Computed values

compound, space group, method, atomic volume [Å3/atom], lab value
intermetallic Ca16Mg7MnBi16, P1, r²SCAN+rVV10, 30.9, -
La6GeSb2, Amm2, r²SCAN+rVV10, 32.0, -
intermetallic Ta8Ag, I4/mmm, r2SCAN, 17.9, -
wolframite-type MgWO4, P2/c, r2SCAN, 10.9, volume = 11.00 Å³/atom (diffraction)
MgO, Fm-3m, r²SCAN0, 9.1, "volume = 9.28 Å³/atom (77 K, diffraction)"
scandium vanadium mercury germanide Sc4V23HgGe24, C2, r2SCAN, 15.3, -
thallium mercury technetium telluride Tl16Hg7TcTe16, P1, r2SCAN, 35.3, -
zirconium iron silicide Zr3Fe2Si3, Cmcm, r2SCAN, 16.0, -
Ru2Sn3, I-42m, r2SCAN, 23.3, Ru2Sn3 (P-4c2): volume = 18.88 Å³/atom (diffraction)
Ta2B, I4/m, r2SCAN, 13.6, Ta2B (I4/mcm): volume = 13.56 Å³/atom (diffraction)
InSbSi2Te6, R3, r²SCAN+rVV10, 31.7, -
zirconium aluminum carbide Zr2Al3C4, P63/mmc, r²SCAN+rVV10, 11.9, -
potassium palladium carbide K2PdC2, P-3m1, r²SCAN+rVV10, 23.3, -
Hf24Ge15Bi, Imm2, r2SCAN, 19.0, -
intermetallic MgPdAu4, C2/m, r2SCAN, 16.9, -
NbMo, Cmmm, r2SCAN, 16.7, -